DFT (PBEsol) gives the Hf-Pt-Cu compound HfPtCu4 (space group F-43m) a density of states within about 0.2 eV of the Fermi energy of 0.430 states/eV per atom, a Hill shear modulus of 74.91 GPa, a VRH Young's modulus of 199.3 GPa, an elastic stiffness coefficient c11 of 299.5 GPa, an elastic stiffness coefficient c12 of 143.5 GPa and an elastic stiffness coefficient c44 of 72.91 GPa.
DFT (PBEsol) predicts that Na2GaAlO4 (space group I-4) has a lowest ω_opt(Γ) (< 0 if imaginary) of 142.5 1/cm, a one-third of the trace of the high-frequency dielectric tensor of 2.914, a zero-frequency electronic refractive index (directional average) of 1.707 and a linear birefringence (e-ray index minus o-ray index) of 0.028.
MACE-MPA-0 (machine-learned potential) predicts that the Ti-Pt-Sn compound Ti6PtSn2 (space group P-62m) has a lowest ω_opt(Γ) (< 0 if imaginary) of 76.58 1/cm.
HSE06 hybrid DFT gives Cs2Li4Br5Cl (space group I-42m) an a-axis length of 6.009 Å, a lattice parameter c of 19.59 Å, a density of 3.420 g/cm^3, a mean nearest-neighbour distance of 2.688 Å, a distance from cesium to the closest atom in its first coordination shell of 3.668 Å and a longest Cs bond length in the first coordination shell of 3.722 Å.
vdW-DF3-opt1 gives Sr2CdI6 (strontium cadmium iodide) (space group C2/m) an orientationally averaged effective hole mass (harmonic average) of 0.642 m_0.
PET-OMat-S (machine-learned potential) gives Ta5Ru (space group Cmmm) (+1.5% uniaxial strain along [100]) a volume of 17.5 Å^3/atom.
DFT-LDA predicts that CuGa3As2Te2 (space group P-4m2) has an enthalpy of formation of -0.27 eV atom⁻¹.
PBEsol+U gives La2ZnPtO6 (lanthanum zinc platinum oxide) (space group R-3) an orientationally averaged effective hole mass (harmonic average) of 1.879 m_0.
DFT (PBEsol) predicts that In6P5Sb (space group C222) has a compression modulus of 62 GPa.
vdW-DF-cx gives the Mo-Rh compound MoRh (space group Cmmm) (at the lattice parameters of VRh) a density of states within about 0.2 eV of the Fermi energy of 0.887 states/eV per atom and a Fermi-surface average of vF of 3.509 10⁵ m/s.
r2SCAN+rVV10 gives the Nb-Ni-Ru compound Nb8NiRu3 (space group C2/m) a volume of 16.3 Å^3/atom.
HSE06 hybrid DFT gives In2Al2NSb3 (space group Pmm2) a density of states within about 0.2 eV of the Fermi energy of 0.099 states/eV per atom.
SevenNet-l3i5 (machine-learned potential) predicts that L12 TiPd3 ((111)-plane biaxial strain: -1.5%) has a volume of 14.9 Å^3/atom. When unstrained TiPd3 (Pm-3m) is measured, the volume is 13.94 Å³/atom (diffraction).
DFT (PBEsol) gives In2STe2 (space group Imm2) an enthalpy of formation of -0.33 eV atom⁻¹.
r2SCAN meta-GGA gives the Ba-Eu-Ca-Mg compound Ba3Eu3Ca2Mg4 (space group I4/mmm) (remark: not the ground state) a volume of 41.5 Å^3/atom.
rev-vdW-DF2 gives the Hf-Ag compound HfAg2 (space group P4/nmm) (at 5 GPa) a density of states within about 0.2 eV of the Fermi energy of 0.360 states/eV per atom.